Simulation summary

PBE predicts that NbTaO₅ (Pmm2) has a lattice constant a of 3.849 Å, a cell length b of 7.392 Å, a c lattice constant of 6.246 Å, a density ρ of 6.613 g/cm^3, an average nearest-neighbor distance of 1.931 Å and a shortest bond length from O to its first coordination sphere of 1.882 Å.
PBEsol gives ZnMn3O7 (R-3) (+2% biaxial strain in the (0001) plane) a lattice constant a of 7.657 Å, a c lattice constant of 14.01 Å, a density ρ of 4.791 g/cm^3, an average nearest-neighbor distance of 1.888 Å, a shortest bond length from O to its first coordination sphere of 1.858 Å and a distance from O to its farthest first-shell neighbor of 1.978 Å. Experiment gives unstrained ZnMn3O7 (R-3) a = 7.55, c = 14.22 Å (X-ray diffraction).
PBE+D3(BJ) predicts that SnPbO₂ (P4/nmm) has a lattice constant a of 3.931 Å, a c lattice constant of 9.834 Å, a density ρ of 7.820 g/cm^3, an average nearest-neighbor distance of 2.293 Å, a shortest bond length from Pb to its first coordination sphere of 2.318 Å and a distance from Pb to its farthest first-shell neighbor of 2.318 Å.
PBE+D3(BJ) predicts that VWS₄ (P3̄m1) has a lattice constant a of 3.146 Å, a c lattice constant of 23.68 Å, a density ρ of 5.938 g/cm^3, an average nearest-neighbor distance of 2.373 Å, a shortest bond length from S to its first coordination sphere of 2.340 Å and a distance from S to its farthest first-shell neighbor of 2.405 Å.
r2SCAN predicts that PdTe₂ (P3̄m1) (at 2 GPa) has a lattice constant a of 4.042 Å, a c lattice constant of 5.130 Å, a density ρ of 8.275 g/cm^3, an average nearest-neighbor distance of 2.708 Å, a shortest bond length from Pd to its first coordination sphere of 2.708 Å and a distance from Pd to its farthest first-shell neighbor of 2.708 Å. In experiments on PdTe2 (Cd(OH)2 (C6) type, P-3m1) at ambient pressure, the density is 8.33 g/cm³ (single crystal, pycnometry). In experiments on PdTe2 (hexagonal, P-3m1) at ambient pressure, a = 4.04, c = 5.11 Å.
PBEsol gives MnNa₂GeS₄ (I4̄2m) (-3.6% isotropic strain within the (110) plane) a lattice constant a of 7.107 Å, a c lattice constant of 5.988 Å, a density ρ of 3.321 g/cm^3, an average nearest-neighbor distance of 2.426 Å, a shortest bond length from S to its first coordination sphere of 2.226 Å and a distance from S to its farthest first-shell neighbor of 2.399 Å.
PBE gives Pb3ZrTi2O9 (P4mm) (+2% uniaxial strain along [110]) a lattice constant a of 3.971 Å, a c lattice constant of 13.52 Å, a density ρ of 7.423 g/cm^3, an average nearest-neighbor distance of 2.043 Å, a shortest bond length from O to its first coordination sphere of 1.745 Å and a distance from O to its farthest first-shell neighbor of 2.078 Å.
rVV10 gives BN (P63/mmc) (-0.5% biaxial strain in the (0001) plane) a lattice constant a of 2.503 Å, a density ρ of 2.272 g/cm^3, an average nearest-neighbor distance of 1.445 Å, a shortest bond length from B to its first coordination sphere of 1.445 Å, a distance from B to its farthest first-shell neighbor of 1.445 Å and a strain along the (0001) plane normal of -0.083 %. Experiment gives unstrained BN (hexagonal, P63/mmc) a = 2.51, c = 6.69 Å (293 K) and a density of 2.27 g/cm³ (theoretical density).
PBE+D3(BJ) predicts that HfSn3S3Se5 (Pm) has a lattice constant a of 6.544 Å, a cell length b of 3.738 Å, a c lattice constant of 11.96 Å, a density ρ of 5.823 g/cm^3, an average nearest-neighbor distance of 2.622 Å and an interaxial angle β in the conventional cell of 90.88 degrees.
PBE+U predicts that NiRuBa₃O₇ (I4mm) has a lattice constant a of 3.972 Å and a c lattice constant of 22.65 Å.
PBEsol gives AgAuTe (Cmcm) (-3% uniaxial strain along [001]) a lattice constant a of 4.435 Å, a cell length b of 8.600 Å, a c lattice constant of 7.553 Å, a density ρ of 9.970 g/cm^3, an average nearest-neighbor distance of 2.704 Å and a shortest bond length from Au to its first coordination sphere of 2.705 Å.
PBEsol predicts that ordered PtGe₀.₅Si₀.₅ (Pmc2₁) has a lattice constant a of 3.652 Å, a cell length b of 6.030 Å, a c lattice constant of 5.662 Å, a density ρ of 13.07 g/cm^3, an average nearest-neighbor distance of 2.441 Å and a shortest bond length from Si to its first coordination sphere of 2.404 Å.
PBE gives marcasite-type FeSe₂ (Pnnm) (-1% isotropic strain within the (010) plane) a lattice constant a of 4.761 Å, a cell length b of 5.805 Å, a c lattice constant of 3.570 Å, a density ρ of 7.197 g/cm^3, an average nearest-neighbor distance of 2.366 Å and a shortest bond length from Se to its first coordination sphere of 2.366 Å. In experiments on FeSe2 (Pnnm), a = 4.789, b = 5.777, c = 3.579 Å (148 K, diffraction, on the paper's own axes). In experiments on unstrained FeSe2 (ferroselite, Pnnm), the density is 7.134 g/cm³ (298 K, X-ray cell volume).
r2SCAN predicts that In2TeS (Fmmm) has a lattice constant a of 6.984 Å, a cell length b of 11.74 Å, a c lattice constant of 11.77 Å, a density ρ of 5.357 g/cm^3 and an average nearest-neighbor distance of 2.829 Å.
PBE gives In₃PAs₂ (P3m1) (-1% strain applied along the [0001] axis) a lattice constant a of 4.332 Å, a c lattice constant of 10.49 Å, a density ρ of 5.119 g/cm^3, an average nearest-neighbor distance of 2.624 Å, a shortest bond length from As to its first coordination sphere of 2.657 Å and a distance from As to its farthest first-shell neighbor of 2.665 Å.
PBE gives Ti₄TaC₅ (I4/mmm) a lattice constant a of 3.094 Å, a c lattice constant of 21.79 Å, a density ρ of 6.887 g/cm^3, an average nearest-neighbor distance of 2.151 Å, a shortest bond length from Ti to its first coordination sphere of 2.122 Å and a distance from Ti to its farthest first-shell neighbor of 2.243 Å.
PBE predicts that CoPtOSe (R3m) (-3% strain applied along the [112̄0] axis) has a lattice constant a of 3.149 Å, a c lattice constant of 20.08 Å, a density ρ of 10.31 g/cm^3, an average nearest-neighbor distance of 2.071 Å, a shortest bond length from Co to its first coordination sphere of 2.045 Å and a distance from Co to its farthest first-shell neighbor of 2.248 Å.
PBEsol gives wurtzite GaAs a lattice constant a of 3.990 Å, a c lattice constant of 6.576 Å, a density ρ of 5.299 g/cm^3 and an average nearest-neighbor distance of 2.448 Å. As measured, it has a = 3.989, c = 6.564 Å (powder). As measured, GaAs (zincblende, F-43m) has a density of 5.3 g/cm³ (300 K).
r2SCAN gives β-SiC a lattice constant a of 4.355 Å, a density ρ of 3.224 g/cm^3, an average nearest-neighbor distance of 1.886 Å, a shortest bond length from Si to its first coordination sphere of 1.886 Å and a distance from Si to its farthest first-shell neighbor of 1.886 Å. As measured, SiC (F-43m) has a = 4.349 Å (β (cubic)) and a density of 3.22 g/cm³ (3C, 300 K).
PBEsol gives NiPtZr₂ (Amm2) a lattice constant a of 4.136 Å, a cell length b of 3.370 Å, a c lattice constant of 10.08 Å, a density ρ of 10.31 g/cm^3, an average nearest-neighbor distance of 2.696 Å and a shortest bond length from Ni to its first coordination sphere of 2.680 Å.
PBE predicts that alpha-TeO₂ (-0.8% isotropic strain within the (001) plane) has a lattice constant a of 4.936 Å, a c lattice constant of 7.648 Å, a density ρ of 5.689 g/cm^3, an average nearest-neighbor distance of 1.914 Å, a shortest bond length from O to its first coordination sphere of 1.914 Å and a distance from O to its farthest first-shell neighbor of 1.914 Å. When unstrained TeO2 (P41212) is measured, the density is 5.9 g/cm³. When unstrained TeO2 (paratellurite, tetragonal, P41212) is measured, a = 4.81, c = 7.613 Å.
PBEsol gives HfTi3N4 (Cmmm) (+1% biaxial strain in the (001) plane) a lattice constant a of 6.115 Å, a cell length b of 8.665 Å, a c lattice constant of 3.021 Å, a density ρ of 7.845 g/cm^3, an average nearest-neighbor distance of 2.137 Å and a shortest bond length from Hf to its first coordination sphere of 2.184 Å.
r2SCAN gives rock-salt KCl (Fm3̄m) a lattice constant a of 6.290 Å, a density ρ of 1.990 g/cm^3 and an average nearest-neighbor distance of 3.145 Å. Experiment gives it a = 6.295 Å and a density of 1.989 g/cm³ (halite, from X-ray cell).
PBEsol predicts that V₂Sr₃O₈ (R3̄m) has a lattice constant a of 5.575 Å, a c lattice constant of 20.00 Å, a density ρ of 4.561 g/cm^3 and an average nearest-neighbor distance of 1.878 Å. When V2Sr3O8 (R-3m) is measured, a = 5.622, c = 20.115 Å (trigonal R-3m, 300 K, powder XRD).
PBE gives NbNBr (Cmmm) a lattice constant a of 6.738 Å, a cell length b of 9.755 Å, a c lattice constant of 3.197 Å, a density ρ of 5.905 g/cm^3 and an average nearest-neighbor distance of 2.244 Å.
PBEsol predicts that AlGa₂In₃N₆ (P3m1) has a lattice constant a of 3.338 Å, a c lattice constant of 16.45 Å, a density ρ of 6.222 g/cm^3 and an average nearest-neighbor distance of 1.991 Å.
PBE gives ordered HgSe₀.₄Te₀.₆ (C2) (+1.5% isotropic strain within the (001) plane) a lattice constant a of 14.74 Å, a cell length b of 6.611 Å, a c lattice constant of 10.35 Å, a density ρ of 7.368 g/cm^3, an average nearest-neighbor distance of 2.778 Å and a shortest bond length from Hg to its first coordination sphere of 2.729 Å.
PBEsol gives ordered Ga₀.₂Al₀.₈Sb (Imm2) (+1.5% isotropic strain within the (100) plane) a lattice constant a of 4.321 Å, a cell length b of 22.10 Å, a c lattice constant of 6.243 Å, a density ρ of 4.381 g/cm^3, an average nearest-neighbor distance of 2.677 Å and a shortest bond length from Ga to its first coordination sphere of 2.666 Å.
PBE+D3(BJ) gives TiMoSe2S2 (P-6m2) (-2% biaxial strain in the (0001) plane) a lattice constant a of 3.207 Å, a c lattice constant of 12.43 Å, a density ρ of 5.488 g/cm^3, an average nearest-neighbor distance of 2.463 Å, a shortest bond length from Se to its first coordination sphere of 2.514 Å and a distance from Se to its farthest first-shell neighbor of 2.514 Å.
r2SCAN gives Mo₅HfCN₅ (P3m1) (-3% isotropic strain within the (112̄0) plane) a lattice constant a of 2.846 Å, a c lattice constant of 16.61 Å, a density ρ of 10.28 g/cm^3, an average nearest-neighbor distance of 2.149 Å, a shortest bond length from C to its first coordination sphere of 2.142 Å and a distance from C to its farthest first-shell neighbor of 2.167 Å.
PBE gives NaLaAsI (P4/mmm) a lattice constant a of 4.360 Å, a c lattice constant of 6.657 Å, a density ρ of 4.772 g/cm^3 and an average nearest-neighbor distance of 3.083 Å.
PBE+D3(BJ) gives SbVSe₄ (P6̄m2) (spin-paired calculation) a lattice constant a of 3.465 Å, a c lattice constant of 12.64 Å, a density ρ of 6.175 g/cm^3 and an average nearest-neighbor distance of 2.645 Å.